| Formula | Space group | Method | Remark | Result | experiment |
|---|---|---|---|---|---|
| KEuGeS4 | P21 | BEEF-vdW | - | unit-cell parameter a 6.825 Å; cell parameter along the b axis 6.760 Å; unit-cell parameter c 8.817 Å; lattice parameter β 107.48 ° | - |
| Ru2TiSi | Fm-3m | PET-OMATPES (a learned potential that was trained on r2SCAN), at its own relaxed structure and not DFT's | - | E_f -0.95 eV per atom | - |
| monoclinic Li2CO3 | - | SCAN | - | E_f -2.06 eV per atom | formation enthalpy = -1200 kJ/mol (thermochemical compilation) |
| orthorhombic Ni3V2O8 | Cmce, No. 64 | r2SCAN meta-GGA | - | C33 243 GPa; C44 65.7 GPa; C66 69.7 GPa | - |
| chalcopyrite AgFeSe2 | I-42d, No. 122 | vdW-DF3-opt2 | in its own antiferromagnetic order | magnetization M 0.00 Bohr magnetons per atom | - |
| orthorhombic BaZnF4 | Cmc21, No. 36 | r2SCAN+rVV10 | - | computed min. direct gap 5.38 eV | - |
| sphalerite ZnTe | - | PBE+D3 | - | E_f -0.38 eV per atom | formation enthalpy = -30 kcal/mol (298 K) |
| cubic LaIn3 | Pm-3m, No. 221 | DFT-LDA | - | volume 25.2 A^3/atom | - |